First-principles data

Calculations on InYAlN3 (P21) with PBE yield a computed energy gap of 1.98 eV.
With PBEsol, we obtain for Cs2SiCl2F4 (I4/mmm) a computed energy gap of 5.43 eV.
Calculations on rutile hafnium(IV) oxide (under biaxial strain of -2% in the (001) plane) with LAK yield a computed energy gap of 4.69 eV. In the lab, unstrained HfO2 (phase not stated) shows a band gap of 5.8 eV (approximate).
Calculations on AuNaTe4 (P2/c) with LAK yield a computed energy gap of 0.70 eV.
Calculations on MgCl2 (P42/mnm) with GW (G0W0 from PBE) yield a computed energy gap of 7.20 eV. Experiment gives MgCl2 (R-3m) a band gap of 9.2 eV.
Calculations on Sn7Ge3Si6 (Pm) (+3% biaxial strain in the (010) plane, other dimensions held) with PBEsol yield a computed energy gap of 0.00 eV.
With HSE06@PBE, we obtain for MgPbSSe (R3m) (under biaxial strain of -0.8% in the (11-20) plane) a computed energy gap of 1.26 eV.
With PBEsol, we obtain for Zn10SSe8Te (Cm) a computed energy gap of 0.90 eV.
Calculations on RuCo2TiSi8 (P4/mmm) (at the lattice parameters of RuCo2NiSi8) with LDA yield a computed energy gap of 0.00 eV.
Calculations on caesium silver antimony iodide (P4/mmm) (under 6 GPa pressure) with rSCAN yield a computed energy gap of 0.00 eV.
Calculations on HfGe (Fm-3m) with PBEsol yield a computed energy gap of 0.00 eV. Experiment gives HfGe (Pnma) a band gap of 0 eV (metallic, no gap).
Calculations on Cs2CoAsI (Ima2) with r²SCAN+rVV10 yield a computed energy gap of 0.00 eV.